Simulation summary

At the HSE (25% exact exchange in Si, 33% in Ge) defect energies with mass action level, silicon containing 10^20.37 gallium atoms per cm³, grown in a 10^0 bar hydrogen atmosphere at 1200 °C and then heat-treated at 600 °C shows a common logarithm of the number of holes per cubic centimeter of 20.37, a common logarithm of the compensating charge per cubic centimetre of 16.13 and a chemical potential excess over saturation of 0.191 eV.
According to DFT-PBE, RbKSi2H6 (R-3m, rhombohedral) has a formation energy from the elements of -0.1 eV/atom.
At the DFT-r2SCAN level, ordered Ba0.5Sr0.5O (P4/mmm, tetragonal) shows a net magnetic moment μ of 0.0 μB/atom.
According to our DFT code (r2SCAN, Freysoldt), the complex of 3-fold coordinated F with an adjacent Ti atom in HfO2 at a chemical potential offset Δμ(O) = −4.5 eV has an adiabatic detrapping energy of the first captured electron of 1.71 eV, a lattice relaxation energy for the first electron of 0.880 eV and a binding energy of 0.0426 eV.
At the r2SCAN+rVV10 level, Ac2Pd2Hg (Cmmm, orthorhombic) shows a formation energy from the elements of -0.8 eV/atom.
At the DFT-r2SCAN level, Ca3Si4 (C2/c) shows a formation energy with respect to competing phases of 23 meV/atom and an electronic density of states at the Fermi level N(E_F) of 0.40 per eV per atom.
According to r2SCAN+rVV10, K2LiP (P63/mmc) has a formation energy from the elements of -0.5 eV/atom.
At the r2SCAN+rVV10 level, the (010) surface plane of BaSr2Pt3 (Cmcm, orthorhombic) shows a work function of 1.9 eV.
According to VASP (PBEsol), magnesium-doped GaAs containing 45 mol% AlAs, with a dopant concentration of 10^18.6 cm⁻³, after growth in 10^−1 bar of hydrogen at 700 °C and anion share 1 followed by annealing at 450 °C has a common logarithm of the number of holes per cubic centimeter of 18.49, an acceptor binding energy of 0.0371 eV, a common logarithm of the compensating charge per cubic centimetre of 16.08 and a chemical potential excess over saturation of -0.241 eV.
According to VASP (PBEsol with hybrid band edges), SnO, doped with 10^17 cm⁻³ Tl, grown at 300 °C with anion share 1 (remark: an upper limit) has a common logarithm of the compensating charge per cubic centimetre of 12.
According to r2SCAN+rVV10, lutetium orthoaluminate (R3c, rhombohedral) has a net magnetic moment μ of 0.0 μB/atom.
At the DFT-r2SCAN level, As (Pm-3m) shows a volume of 20 Å³/atom. Experimentally, As (R-3m) has a volume of 21.52 Å³/atom (299 K, diffraction).
According to DFT-HSE06, Tl11Sm11In2Se24 (P-3m1, trigonal) (remark: 4f levels left out) has a computed E_g of 0.5 eV.
At the VASP (PBEsol with hybrid band edges) level, GaP doped to 10^17.2 cm⁻³ with zinc and grown at 800 °C with the anion chemical potential a fraction 0.35 of the way from the anion-poor to the anion-rich limit shows a common logarithm of the number of holes per cubic centimeter of 17.16, a common logarithm of the compensating charge per cubic centimetre of 12.5, a decimal logarithm of the solubility in atoms per cubic centimetre of 19.21 and a chemical potential excess over saturation of -0.748 eV.
According to DFT-r2SCAN, TbNiAl4 (Cmcm, orthorhombic) has a calculated density of 5.28 g cm⁻³, a formation energy with respect to competing phases of -7 meV/atom and an electronic density of states at the Fermi level N(E_F) of 0.33 per eV per atom.
At the DFT-r2SCAN level, the (310) surface plane of TiW4As4 (I4/m, tetragonal) shows a surface energy γ of 1.5 J/m2.
According to DFT-r2SCAN, PrYThAl4 (Imm2, orthorhombic) (remark: 4f moments left out) has a largest site-resolved magnetic moment of 0.15 Bohr magnetons, a saturation magnetisation μ_0M_s of 0.06 T, an abs((N_↑ − N_↓)/(N_↑ + N_↓)) at E_F of 38 % and an energy change from FM to the most stable non-FM ordering of 20 meV per magnetic atom.
According to rev-vdW-DF2, the (0001) surface of ThPI (R-3m) has a valence band maximum below the vacuum level of 5.1 eV.
According to DFT-r2SCAN, Ba2H3(BH4) (P3m1, trigonal) has a computed E_g (direct) of 3.01 eV.
According to r2SCAN solubility by mass action in a pair-diffusion simulation, 20 nm of Si with 6×10²⁰ cm⁻³ P on 1×10¹⁸ cm⁻³ B, after 0.0016 s at 1250 °C has a surface active concentration C_act of 33.1 10¹⁹ cm⁻³.
According to DFT-r2SCAN, InP: InP with 1 Be, 1 Mg and 2 H added, and 2 In removed, structure fbc613 has an energy relative to the initial configuration of 0.10 eV.
At the VASP (PBEsol) level, Cu Σ5(310) GB + Mo shows a grain boundary formation energy of 0.359 J/m2, a solute segregation energy ΔE_seg of -0.846 eV per solute, an embrittling potency ΔE_emb of -0.687 eV per solute and an energy of segregation of the least tightly bound solute of -0.846 eV.
According to VASP (PBEsol), GaN alloyed with 5% AlN, C-doped to 10^16.65 cm⁻³ and grown at 1050 °C with an anion share of 0 has an E_F (T = 300 K) of 0.445 eV and an acceptor binding energy of 0.405 eV.
At the DFT-r2SCAN level, Re10Ga11Si9 (P4, tetragonal) shows a formation energy from the elements of -0.3 eV/atom.